First-principles data

Calculations on BaTiGe3O9 (P-6c2) with r2SCAN meta-GGA yield an average volume per atom of 14.7 A^3/atom.
Calculations on SrMnO₃ (strontium manganese trioxide) (#62) with r2SCAN+rVV10 yield an average volume per atom of 12.3 A^3/atom. In experiments on SrMnO3 (P63/mmc), the volume is 11.64 Å³/atom (diffraction).
With r2SCAN meta-GGA, we obtain for RhPtSb₂ (#164) an average volume per atom of 19.9 A^3/atom.
With HSE06+D3, we obtain for YbCl₂ (ytterbium dichloride) (#164) an average volume per atom of 27.1 A^3/atom. As measured, YbCl2 (Pbca) has a volume of 25.61 Å³/atom (diffraction).
Calculations on zinc blende beryllium polonide with r2SCAN+rVV10 yield an average volume per atom of 25.0 A^3/atom.
With r2SCAN meta-GGA, we obtain for Zr₈N₉ (#194) an average volume per atom of 12.3 A^3/atom.
With r2SCAN meta-GGA, we obtain for TaRuBe2 (Fm-3m) an average volume per atom of 11.8 A^3/atom.
With GGA-PBEsol, we obtain for LaZr4Ru3Sn (P4/nmm) an average volume per atom of 20.9 A^3/atom.
With HSE06 hybrid DFT, we obtain for LaBi2CuO4Br2 (C222) an average volume per atom of 20.6 A^3/atom.
With r2SCAN meta-GGA, we obtain for Ti₂W₃N₅ (#8) an average volume per atom of 9.9 A^3/atom.
Calculations on BaCN₂ (barium carbodiimide) (#12) with r2SCAN+rVV10 yield an average volume per atom of 19.9 A^3/atom.
Calculations on BiTa₈Nb₇O₄₀ (#8) with r2SCANh yield an average volume per atom of 17.9 A^3/atom.
Calculations on MgAu₂SnO₄ (#15) with r2SCAN meta-GGA yield an average volume per atom of 13.4 A^3/atom.
With r2SCAN meta-GGA, we obtain for Sr₇BeTa₃₂O₈₈ (#1) an average volume per atom of 13.1 A^3/atom.
Calculations on AlSi₄C₄N (#36) with r2SCAN meta-GGA yield an average volume per atom of 10.4 A^3/atom.
With r2SCAN meta-GGA, we obtain for Sc₂Cu₂Ag (#139) an average volume per atom of 16.9 A^3/atom.